Simulation summary

According to MACE-MPA-0 (machine-learned potential), KBa2O6Br [Fm-3m] has an atomic volume of 15.5 Å3/atom.
According to r2SCAN+D3(BJ), SbS2H [R3m] has an atomic volume of 15.8 Å3/atom.
At the MACE-MPA-0 (machine-learned potential) level, ErLuNi2Ga4 [Amm2] shows an atomic volume of 16.7 Å3/atom.
According to DFT-r2SCAN, ScCu7O12 [Im-3] has an atomic volume of 9.3 Å3/atom.
According to revTPSS, NbAu2 [P6/mmm] ((0001) biaxial strain, ε = +3%) has an atomic volume of 17.7 Å3/atom. When unstrained NbAu2 (P6/mmm) is measured, the volume is 16.89 Å³/atom (diffraction).
According to DFT-r2SCAN, RuPt4NiSi4 [Amm2] has an atomic volume of 14.3 Å3/atom.
According to DFT-PBEsol, BaLaTi2S5 [P4/mmm] has an atomic volume of 21.1 Å3/atom.
At the DFT-r2SCAN level, In3Al2N4Sb [R3m] (at 3 GPa) shows an atomic volume of 16.2 Å3/atom.
According to r2SCAN-L, fcc iridium [Fm-3m] has an atomic volume of 14.5 Å3/atom. Experimentally, Ir (Fm-3m) has a volume of 14.15 Å³/atom (diffraction).
According to PET-OMat-S (machine-learned potential), La4Ga3FeO12 [P-1] has an atomic volume of 12.3 Å3/atom.
According to DFT-PBEsol, GaAl4BP6 [Cm] (uniaxially strained by +1% along [010]) has an atomic volume of 18.9 Å3/atom.
According to DFT-PBEsol, Ca2CrP3 [P-1] ((001) biaxial strain, ε = -3%) has an atomic volume of 18.3 Å3/atom.
According to PET-OMat-S (machine-learned potential), Y3ScGeBiS2 [Pm] has an atomic volume of 24.1 Å3/atom.
According to DFT-PBEsol, ordered Hf0.5Zr0.5O2 [Pc] has an atomic volume of 11.1 Å3/atom.
According to DFT-PBEsol, Cs3MoO3F3 [R3] has an atomic volume of 21.0 Å3/atom.
According to HSE06+D3, C9H7N5 [P-1] has an atomic volume of 10.3 Å3/atom. In experiments on C9H7N5 (P-1), the volume is 10.68 Å³/atom (293 K, diffraction).